First-principles data

Task: estimate the PBEsol result for the (110) surface of TaNbC2 (P4/mmm) (6.7 Å film).
Answer: work function 3.57 eV

Task: estimate the PBE0@PBE result for a (11-20)-oriented film of AlBN2 (roughly 7 angstroms thick, using the ordered phase's crystallographic axes, outermost aluminum atoms replaced by indium).
Answer: electron affinity 2.79 eV

Task: estimate the PBEsol result for TiTaRuCo intermetallic (#99).
Answer: elastic constant C13 179.3 GPa, elastic constant C33 282.4 GPa, elastic constant C44 76.25 GPa, largest spin moment on one atom 1.070 μB and Poisson's ratio (Hill average) 0.347

Q: What does PET-MAD-S 1.6+D3(BJ) (machine-learned potential) give for an Al_Ga^{0} center (site 2 of 3) in Ga7AlP2As6 (#146) (pure-element reservoirs, 32-atom supercell)?
A: The formation energy is -0.29 eV.

Q: What does WC give for rock-salt TiC?
A: The density of states within about 0.4 eV of the Fermi level is 0.160 states/eV per atom.

Q: What does PBEsol give for the (110) face of V2MoRu intermetallic (#225) (4.2 Å thick)?
A: The surface energy is 2.96 J/m2.

Q: What does PBEsol give for the (110) face of RuNiAgAl2 intermetallic (#107) (6.3 Å thick)?
A: The density of states within about 0.2 eV of the Fermi level is 0.533 states/eV per atom.

Q: What does PBE give for 2H-SiC (P63mc)?
A: The calculated band gap is 2.24 eV.
In experiments on it, the band gap is 3.3 eV (2H, indirect).

Task: estimate the LDA result for a La_Mg center in MgZn2O3 (magnesium zinc oxide) (#8) (site fraction 1/6).
Answer: lattice constant a 5.620 Å, lattice constant b 9.762 Å, lattice constant c 5.221 Å, mean distance from the doped site to its 4 nearest neighbours 2.251 Å and change in volume per atom 4.174 %

Task: estimate the PET-OMat-S (machine-learned potential) result for the (10-10) face of lithium-intercalated graphite (LiC6) (7.5 Å thick).
Answer: surface energy 3.79 J/m2

Task: estimate the PBE result for the (001) face of TiAu4 intermetallic (#87) (7.9 Å thick) (remark: doubtful: it includes the strain energy of another functional's geometry).
Answer: surface energy 1.31 J/m2

Q: What does PBEsol give for the (100) surface of HfZrSi2 (P21/c) (12.2 Å film)?
A: The density of states within about 0.2 eV of the Fermi level is 0.471 states/eV per atom.

Q: What does PET-OMAD-S (machine-learned potential) give for Ga4Al2As3NP2 (#5)?
A: The bulk modulus is 82 GPa.

Q: What does PBE give for Nb2BP (#194)?
A: The lowest optical phonon at the zone centre (negative if imaginary) is 132.4 cm⁻¹.

Q: What does r2SCAN give for the (11-20) face of MnFeNi intermetallic (#156) (3.6 Å thick) (remark: doubtful)?
A: The density of states within about 0.2 eV of the Fermi level is 1.585 states/eV per atom.

Task: estimate the PBE+D3(BJ) result for a free-standing 2D crystal of 3R-NbSe2 (3-layer).
Answer: work function 5.54 eV
In the lab, NbSe2 (P63/mmc) shows a work function of 5.9 eV.

Q: What does r²SCAN+rVV10 give for the (010) face of Ta2NbCN2 (#38) (18.3 Å thick)?
A: The work function is 4.63 eV.

Q: What does PBE0@PBE give for the (010) surface of Al3BP4 (Cm) (3.7 Å film)?
A: The ionization potential is 6.61 eV.

Task: estimate the PBEsol result for Na3InCo2O6 (sodium indium cobalt oxide) (#12) (remark: doubtful).
Answer: static dielectric constant 12.1

Task: estimate the HSE06@PBE result for a sheet of BiSb3Se3Te3 (Pm) (3 layers).
Answer: calculated band gap 0.29 eV

Q: What does PBE give for the (100) surface of PtPdGe2 (Pmn21) (7.3 Å film)?
A: The work function is 4.48 eV.

Task: estimate the PBEsol result for Pd substituting for Ag (site 2 of 3) in MgAg5Cd4 (P4/mmm) (10% Pd).
Answer: density of states within about 0.4 eV of the Fermi level 0.271 states/eV per atom

Task: estimate the PET-OMAD-S (machine-learned potential) result for InN (indium nitride) (#216).
Answer: highest zone-centre vibration of the computed cell 557.4 cm⁻¹

Task: estimate the r²SCAN+D3(BJ) result for Be2Zn2Se3Te (#25).
Answer: electron effective mass 0.30 m_e